Crystal, Space group, Case, experiment, Functional, Result
Ag2TeI6, P-31m, -, -, rVV10, computed E_g^dir 0.752 eV
ordered ReS1.5Se0.5, P-1, -, -, N12-SX, computed E_g^dir 1.683 eV; harmonic average of the effective mass of holes over crystal directions 1.279 m₀
HgTeSe2, C2/m, -, -, HSEsol, computed E_g^dir 1.147 eV; harmonic average of the effective mass of holes over crystal directions 0.486 m₀
Li2O (0 0 1), P42/mnm, thickness t = 10.7 Å, -, hybrid DFT (HSE06), computed E_g^dir 4.465 eV
BPSe4, I-4, -, -, hybrid DFT (HSE06), computed E_g^dir 2.614 eV
La4N2O3, C2/m, -, -, HSE12, computed E_g^dir 3.165 eV
Cd2ZnSe3, Imm2, "(010) surface, 18.9 Å film", "bulk Cd2ZnSe3 (alloy, P63mc): band gap 1.99 eV (295 K, photoluminescence)", hybrid DFT (HSE06), computed E_g^dir 1.954 eV
Rb2HfCl6, R-3, -, -, N12-SX, computed E_g^dir 5.564 eV
CdSnZn2Te4, I-4, -, -, HISS+SOC, computed E_g^dir 1.807 eV
Li3Ba2NbN4, C2/c, -, -, HISS+SOC, computed E_g^dir 4.018 eV
ZnSiO3 (0 1 0), Pnc2, thickness t = 3.6 Å, -, hybrid DFT (HSE06), computed E_g^dir 4.217 eV
ordered Si0.5Sn0.5 (11-20), P63mc, "hydrogen-terminated film, 8.4 Å thick", -, DFT (LDA), computed E_g^dir 1.804 eV
K2PdS2, Immm, -, -, DFT (LDA), computed E_g^dir 1.463 eV
BaMgF4, Cmcm, -, BaMgF4 (Cmc21): optical gap 9.5 eV (absorption onset from transmission and excitation spectra), HISS+SOC, computed E_g^dir 10.35 eV
CaMg5Se6, C2/m, "(010) surface, 5.9 Å film", -, hybrid DFT (HSE06), computed E_g^dir 0.639 eV
Tl2HgSnTe4, I-42m, "(100) surface, 8.4 Å film", -, DFT-PBEsol, computed E_g^dir 0.970 eV
alpha-cristobalite BeF2 (0 0 1), P41212, thickness t = 9.9 Å, -, WC, computed E_g^dir 6.664 eV
MgBeSe2 (0 1 0), Cm, thickness t = 3.8 Å, -, hybrid DFT (HSE06), computed E_g^dir 4.281 eV
HgPH3, P21/m, "2D sheet, thickness of 2 layers", -, hybrid DFT (HSE06), computed E_g^dir 3.167 eV
BaI4 (1 0 0), P-1, thickness t = 11.5 Å, -, hybrid DFT (HSE06), computed E_g^dir 2.205 eV
ordered Cd0.25Hg0.5Zn0.25S (11-20), P3m1, thickness t = 4.0 Å, -, DFT (r2SCAN), computed E_g^dir 2.128 eV
CsScS2 (11-20), R3m, thickness t = 5.7 Å, -, DFT (r2SCAN), computed E_g^dir 1.956 eV
Mg3SSe2 (1 0 0), Immm, thickness t = 9.5 Å, -, HSEsol, computed E_g^dir 1.851 eV
KIO2F2, Pca21, -, -, r²SCAN+D4, computed E_g^dir 4.730 eV